Simulation summary

formula & space group & functional & remark & result & experiment \\
\hline
tetragonal CaMn$_2$P$_2$ & I4/mmm, No. 139 & r2SCAN+rVV10 & - & largest site-resolved magnetic moment 3.49 μ_B; magnetization 0.00 T; ferromagnetic stabilization energy relative to the lowest competing magnetic order -271 meV per magnetic atom & CaMn2P2 (P-3m1): ordered moment = 4.2 μB (for Mn, give or take 0.5, at a low temperature, by neutron diffraction, on a single crystal) \\
tetragonal Co$_6$AlSi & P4/mmm, No. 123 & r2SCAN & - & calculated electronic band gap 0.00 eV & - \\
monoclinic MnFe$_2$O$_4$ & Pm, No. 6 & derived from the RPA on the spins' coupling (on r2SCAN+U's orbitals) & - & absolute RPA energy difference between the ferromagnetic state and the lowest-energy competing magnetic order 181 meV per magnetic atom & - \\
trigonal SbSI & P3m1, No. 156 & optB86b-vdW & - & volumetric mass density 5.04 g/cm3; energy above the convex hull of competing phases 67 meV/atom & SbSI (Pnma): density = 5.33 g/cm³ (308 K, X-ray) \\
FeIn2SiSe6 & P21212 & r2SCAN+rVV10 & - & magnetic moment per atom 0.00 μ_B/atom & - \\
orthorhombic Pd$_3$Ge$_2$ & Cmcm, No. 63 & r2SCAN+DMFT at 600 K with a fixed double counting & - & smaller of the magnetic-ion shares of the valence and conduction band edge states in DMFT, taken as 0 when no gap exists or a wide band sets it 0.00 % & - \\
cubic Fe$_4$Rh$_3$Pd & Im$\bar{3}$m, No. 229 & r2SCAN & - & shear elastic modulus 52 GPa; Young's modulus E 144 GPa & - \\
tetragonal Mn$_3$Au & P4/mmm, No. 123 & r2SCAN & the magnetic order is undecided & magnetic moment per atom 0.37 μ_B/atom & - \\
hexagonal TiW$_3$Si$_2$ & P6$_1$22, No. 178 & r2SCAN & - & V/N 14.5 Å3/atom & - \\
LiNiMnO4 & Imma & r2SCAN+U & - & shear elastic modulus 69 GPa; Young's modulus E 177 GPa & - \\
monoclinic ScGaSiO$_5$ & C2/m, No. 12 & r2SCAN & - & calculated electronic band gap 4.42 eV & - \\
orthorhombic Gd$_2$Zn$_2$O$_5$ & Pnma, No. 62 & r2SCAN & - & largest site-resolved magnetic moment 6.84 μ_B; magnetization 0.00 T; ferromagnetic stabilization energy relative to the lowest competing magnetic order -2 meV per magnetic atom & - \\
tetragonal FeCoAl$_3$ & P4mm, No. 99 & r2SCAN & - & formation energy -0.34 eV/atom & - \\
rhombohedral CuSnO$_3$ & R$\bar{3}$c, No. 167 & r2SCAN+rVV10 & - & formation energy -1.32 eV/atom & - \\
tetragonal NaBaZnInO$_4$ & I$\bar{4}$, No. 82 & r2SCANh & - & magnetic moment per atom 0.00 μ_B/atom & - \\
monoclinic NiV$_2$O$_5$ & C2/c, No. 15 & r2SCAN+U & not an altermagnet & transport spin polarization for the optimal current direction 0.00 %; largest altermagnetic splitting between spin-up and spin-down bands 0.00 eV; mean altermagnetic band splitting 0.000 eV & - \\